DFT-r2SCAN gives tetragonal BaAg₂Ta₂O₇ in I4/mmm, no. 139 a rigidity modulus of 62.0 GPa, a Young modulus of 165 GPa, a Poisson's ratio of 0.33, a crystallographic density Dx of 8.07 g/cm3, a K of 154 GPa and a universal anisotropy index A^U of 0.94. DFT-r2SCAN gives monoclinic ReGe₂ in C2/m, no. 12 a rigidity modulus of 104 GPa, a Young modulus of 260 GPa, a Poisson's ratio of 0.25, a crystallographic density Dx of 11.4 g/cm3, a K of 168 GPa and a universal anisotropy index A^U of 0.66. DFT-r2SCAN predicts that orthorhombic Ca₃Ag₄Ge₄ in Immm, no. 71 has a rigidity modulus of 38.0 GPa, a Young modulus of 96.1 GPa, a Poisson's ratio of 0.26, a crystallographic density Dx of 6.07 g/cm3, a K of 68.1 GPa and a universal anisotropy index A^U of 0.06. DFT-r2SCAN gives orthorhombic MgRhPt₂ in Cmmm, no. 65 a rigidity modulus of 101 GPa, a Young modulus of 261 GPa, a Poisson's ratio of 0.29, a crystallographic density Dx of 14.5 g/cm3, a K of 209 GPa and a universal anisotropy index A^U of 0.57. DFT-r2SCAN predicts that tetragonal Y₂RuZnC in P4/mmm, no. 123 has a rigidity modulus of 66.7 GPa, a Young modulus of 168 GPa, a Poisson's ratio of 0.26, a crystallographic density Dx of 6.24 g/cm3, a K of 112 GPa and a universal anisotropy index A^U of 1.6. r2SCAN+rVV10 predicts that La3BiAsO in P21/m has a rigidity modulus of 32.4 GPa, a Young modulus of 80.9 GPa, a Poisson's ratio of 0.25, a crystallographic density Dx of 6.52 g/cm3, a K of 53.1 GPa and a universal anisotropy index A^U of 0.71. r2SCAN+U gives monoclinic SrNi₂F₈ in C2, no. 5 a rigidity modulus of 28.4 GPa, a Young modulus of 71.3 GPa, a Poisson's ratio of 0.25, a crystallographic density Dx of 4.21 g/cm3, a K of 47.9 GPa and a universal anisotropy index A^U of 1.1. DFT-r2SCAN predicts that cubic Mg₆MnS₈ in Fm3̄m, no. 225 has a rigidity modulus of 47.8 GPa, a Young modulus of 117 GPa, a Poisson's ratio of 0.22, a crystallographic density Dx of 2.76 g/cm3, a K of 70.7 GPa and a universal anisotropy index A^U of 0.00. In experiments on Lu2Si2O7 (C2/m), the Young's modulus is 198 GPa (beta (type C), ceramic, 300 K, nanoindentation) and the density is 6.23 g/cm³ (thortveitite type, monoclinic). DFT-r2SCAN predicts that β-lutetium pyrosilicate has a rigidity modulus of 70.5 GPa, a Young modulus of 184 GPa, a Poisson's ratio of 0.31, a crystallographic density Dx of 6.24 g/cm3, a K of 157 GPa and a universal anisotropy index A^U of 1.1. DFT-r2SCAN gives orthorhombic SmIrIn₂ in Cmcm, no. 63 a rigidity modulus of 33.5 GPa, a Young modulus of 90.4 GPa, a Poisson's ratio of 0.35, a crystallographic density Dx of 10.6 g/cm3, a K of 98.7 GPa and a universal anisotropy index A^U of 1.7. r2SCAN+U predicts that rhombohedral Co₂InSnO₆ in R3, no. 146 has a rigidity modulus of 78.7 GPa, a Young modulus of 206 GPa, a Poisson's ratio of 0.31, a crystallographic density Dx of 6.80 g/cm3, a K of 177 GPa and a universal anisotropy index A^U of 0.13. DFT-r2SCAN predicts that monoclinic SrSb₂B₄O₁₂ in C2/c, no. 15 has a rigidity modulus of 36.2 GPa, a Young modulus of 95.0 GPa, a Poisson's ratio of 0.31, a crystallographic density Dx of 4.28 g/cm3, a K of 79.0 GPa and a universal anisotropy index A^U of 5.4. DFT-r2SCAN predicts that rhombohedral Mg₂Rh₃In₂ in R3̄m, no. 166 has a rigidity modulus of 45.4 GPa, a Young modulus of 120 GPa, a Poisson's ratio of 0.32, a crystallographic density Dx of 7.91 g/cm3, a K of 111 GPa and a universal anisotropy index A^U of 0.43. DFT-r2SCAN gives triclinic BiZnO₃ in P1̄, no. 2 a rigidity modulus of 50.4 GPa, a Young modulus of 130 GPa, a Poisson's ratio of 0.29, a crystallographic density Dx of 8.59 g/cm3, a K of 94.6 GPa and a universal anisotropy index A^U of 0.85. DFT-r2SCAN gives orthorhombic Sc₅In₂Te₂ in Cmce, no. 64 a rigidity modulus of 37.4 GPa, a Young modulus of 95.0 GPa, a Poisson's ratio of 0.27, a crystallographic density Dx of 5.44 g/cm3, a K of 68.9 GPa and a universal anisotropy index A^U of 0.11. DFT-r2SCAN gives monoclinic ZrNbNiSi₂ in C2/m, no. 12 a rigidity modulus of 106 GPa, a Young modulus of 267 GPa, a Poisson's ratio of 0.26, a crystallographic density Dx of 6.60 g/cm3, a K of 186 GPa and a universal anisotropy index A^U of 0.18. DFT-r2SCAN predicts that monoclinic CuMg₅O₆ in C2/m, no. 12 has a rigidity modulus of 110 GPa, a Young modulus of 271 GPa, a Poisson's ratio of 0.23, a crystallographic density Dx of 4.16 g/cm3, a K of 164 GPa and a universal anisotropy index A^U of 0.43. DFT-r2SCAN predicts that tetragonal NbNi₉Ge₂ in P4/mmm, no. 123 has a rigidity modulus of 96.6 GPa, a Young modulus of 253 GPa, a Poisson's ratio of 0.31, a crystallographic density Dx of 9.32 g/cm3, a K of 218 GPa and a universal anisotropy index A^U of 0.29. DFT-r2SCAN predicts that orthorhombic Ca₃WN₃ in Cmcm, no. 63 has a rigidity modulus of 52.9 GPa, a Young modulus of 132 GPa, a Poisson's ratio of 0.25, a crystallographic density Dx of 4.97 g/cm3, a K of 84.7 GPa and a universal anisotropy index A^U of 0.25. DFT-r2SCAN gives tetragonal Sr₂Ni₄GeP₃ in P4mm, no. 99 a rigidity modulus of 39.2 GPa, a Young modulus of 98.3 GPa, a Poisson's ratio of 0.25, a crystallographic density Dx of 5.65 g/cm3, a K of 54.9 GPa and a universal anisotropy index A^U of 2.8. DFT-r2SCAN gives rhombohedral Ir₂CuSn₄ in R3̄m, no. 166 a rigidity modulus of 39.7 GPa, a Young modulus of 107 GPa, a Poisson's ratio of 0.35, a crystallographic density Dx of 10.8 g/cm3, a K of 115 GPa and a universal anisotropy index A^U of 0.40. DFT-r2SCAN predicts that YCu2Si in Cmcm has a rigidity modulus of 42.8 GPa, a Young modulus of 113 GPa, a Poisson's ratio of 0.32, a crystallographic density Dx of 6.24 g/cm3, a K of 105 GPa and a universal anisotropy index A^U of 2.4. DFT-r2SCAN gives monoclinic Ba₂PtAu₂ in C2/m, no. 12 a rigidity modulus of 16.4 GPa, a Young modulus of 43.9 GPa, a Poisson's ratio of 0.34, a crystallographic density Dx of 9.59 g/cm3, a K of 43.5 GPa and a universal anisotropy index A^U of 0.21. DFT-r2SCAN predicts that cubic Hf₄Ru₇As₆ in Im3̄m, no. 229 has a rigidity modulus of 91.3 GPa, a Young modulus of 240 GPa, a Poisson's ratio of 0.31, a crystallographic density Dx of 11.7 g/cm3, a K of 212 GPa and a universal anisotropy index A^U of 0.00.